Simulation summary

According to HSE06 hybrid DFT, full-Heusler ScAu2Al has a computed energy band gap of 0.00 eV. Experiment gives it a band gap of 0 eV (a metal, no gap).
According to BEEF-vdW, GeTeI (No. 2) has a mean atomic volume of 41.6 Å³ per atom.
At the SCAN+rVV10 level, Al2NP (R3m) shows a mean atomic volume of 14.9 Å³ per atom.
According to WC, Cd3GeN (No. 221) has a formation energy from the elements of 0.41 eV atom⁻¹.